| formula | space group | case | experimental value | method | remark | result |
|---|---|---|---|---|---|---|
| hexagonal ordered W0.125Mo0.875N | P-6m2 | +0.5% uniaxial strain along [0001] | - | PBEsol | - | avg. transverse strain εT -0.118 % |
| rhombohedral Al2Te3 | R3 | - | - | BLYP | - | electron effective mass 0.16 m_0 |
| trigonal Sc2Ge2O5 | P-3m1 | - | - | GW (G₀W₀@PBE) | - | theoretical bandgap 1.4 eV |
| tetragonal Pb3GeSe4 | P4/mmm | - | - | GFN1-xTB (tight binding) | - | single-crystal elastic constant C44 13.49 GPa; VRH Poisson's ratio 0.296; longitudinal acoustic velocity (polycrystalline average) 3.644 km s⁻¹; polycrystalline shear wave velocity 1.961 km s⁻¹; elastic Debye temperature θD 225.2 K |
| LiNbO3-type TiFeO3 | - | at 5 GPa | TiFeO3 (R-3) at ambient pressure: volume 10.53 Å³/atom (diffraction) | PET-OMat-S (machine-learned potential) | - | volume 11 A^3/atom |
| cubic Li3Bi | - | - | - | PBE | without LO-TO splitting | ω_max(Γ) 311 1/cm |
| monoclinic InCu7O4 | C2/m | +0.75% biaxial strain in the (001) plane | - | PBE | - | volume 15 A^3/atom |
| marcasite FeTe2 | - | - | density 8.07 g/cm³ (marcasite, from X-ray cell), a = 5.29, b = 6.27, c = 3.86 Å (on the paper's own axes) | PBE | - | mass per unit volume 8.105 g cm⁻³; mean nearest-neighbour distance 2.554 angstrom; a-axis lattice constant 5.245 angstrom; cell parameter along the b axis 6.247 angstrom; c lattice constant 3.890 angstrom; average distance from the Te site to its 4 nearest neighbors 2.657 angstrom |
| orthorhombic ordered Ga0.5Al0.5Sb0.25As0.75 | Fmm2 | at 3 GPa | - | PET-MAD-S 1.6 (machine-learned potential) | - | volume 23 A^3/atom |
| Cd3SSe2 | P-3m1 | - | - | PBE | - | mass per unit volume 6.430 g cm⁻³; mean nearest-neighbour distance 2.819 angstrom; a-axis lattice constant 4.000 angstrom; c lattice constant 9.827 angstrom; average distance from the Cd site to its 6 nearest neighbors 2.832 angstrom |
| orthorhombic GeSb2SeTe3 | Imm2 | at 3 GPa | - | PET-OMat-S (machine-learned potential) | - | volume 29 A^3/atom |
| rhombohedral ScBi2AlO6 | R3 | - | - | MACE-MPA-0 (machine-learned potential) | - | lowest q = 0 optical phonon frequency ν_opt (minus sign if imaginary) 104.0 1/cm |
| monoclinic Ta3VO10 | Pm | +2% uniaxial strain along [100], other dimensions held | - | PBE | - | theoretical minimum direct energy gap 1.525 eV |
| hexagonal PtVSi | P63/mmc | +0.75% biaxial strain in the (0001) plane | - | CHGNet 0.3.0 (machine-learned potential) | - | volume 14 A^3/atom |
| tetragonal ordered Si2.5Ge0.5C2 | I-4 | - | - | PBE | doubtful | total (electronic + ionic) dielectric constant 13 |
| orthorhombic Sn2CGe | Pmm2 | - | - | LDA | - | D(E) averaged from about 0.2 eV below to about 0.2 eV above EF 0.311 states/eV per atom; average Fermi velocity 7.697 10⁵ m/s |
| Sr3Zr2S4Te3 | I4mm | - | - | r2SCAN | doubtful: it includes the strain energy of another functional's geometry | E_form -1.7 eV atom⁻¹ |
| hexagonal ordered NaMg0.5Hg0.5 | P63/mmc | - | - | vdW-DF-cx | - | theoretical bandgap 0.0 eV |
| monoclinic ordered WGe0.25Si1.75 | Pm | +0.8% biaxial strain in the (001) plane | - | PBEsol | - | D(E) averaged from about 0.4 eV below to about 0.4 eV above EF 0.155 states/eV per atom |
| trigonal PtReS2Se2 | P3m1 | - | - | PBE+D3(BJ) | - | volume 19 A^3/atom |
| WMoS2Se2 | P3m1 | - | - | r2SCAN | doubtful: it includes the strain energy of another functional's geometry | E_form -0.8 eV atom⁻¹ |
| TaN | P-62m | - | band gap 0 eV (ε, hexagonal, a metal, no gap) | rVV10 | - | theoretical bandgap 0.0 eV |
| Rb4Br3Cl | Im-3m | - | - | MACE-MPA-0 (machine-learned potential) | - | G_Hill 9.55 GPa; Hill Young's modulus EH 24.02 GPa; single-crystal elastic constant C11 38.91 GPa; single-crystal elastic constant C12 5.31 GPa; single-crystal elastic constant C44 6.42 GPa; VRH Poisson's ratio 0.258 |
| tetragonal TiNiSi2 | P4/mmm | +1.5% biaxial strain in the (110) plane | - | PET-OMAD-S (machine-learned potential) | - | volume 13 A^3/atom |
| tetragonal AgAl3 | P4/mmm | on the lattice of CuAl3 | - | PBEsol | - | mean nearest-neighbour distance 2.731 angstrom; average distance from the Ag site to its 12 nearest neighbors 2.742 angstrom |
| cubic ordered Ba0.5Sr0.5HfO3 | Fm-3m | - | - | MACE-MPA-0+D3(BJ) (machine-learned potential) | - | E_form -3.6 eV atom⁻¹ |
| CdSc2S4 | Aem2 | - | - | MACE-MPA-0 (machine-learned potential) | - | bulk modulus B0 25 GPa |
| trigonal PtAuSn2 | P-3m1 | - | - | PET-OMat-S (machine-learned potential) | without LO-TO splitting | ω_max(Γ) 171 1/cm |
| hexagonal Ru2VN3 | P-6 | - | - | PET-OMat-S (machine-learned potential) | - | lowest q = 0 optical phonon frequency ν_opt (minus sign if imaginary) -135.5 1/cm |
| trigonal GeBi4Te7 | P-3m1 | -1.5% uniaxial strain along [0001] | - | GFN1-xTB (tight binding) | - | elastic strain energy 0.652 meV atom⁻¹; axial stress under uniaxial loading (tensile positive) -0.450 GPa |
| cubic TiSiO4 | F-43m | at 1.5 GPa | - | GW (G₀W₀@LDA) | - | theoretical minimum direct energy gap 7.427 eV |
| SnSi5Ge6 | C2 | +3% uniaxial strain along [010] | - | PBE | - | volume 24 A^3/atom |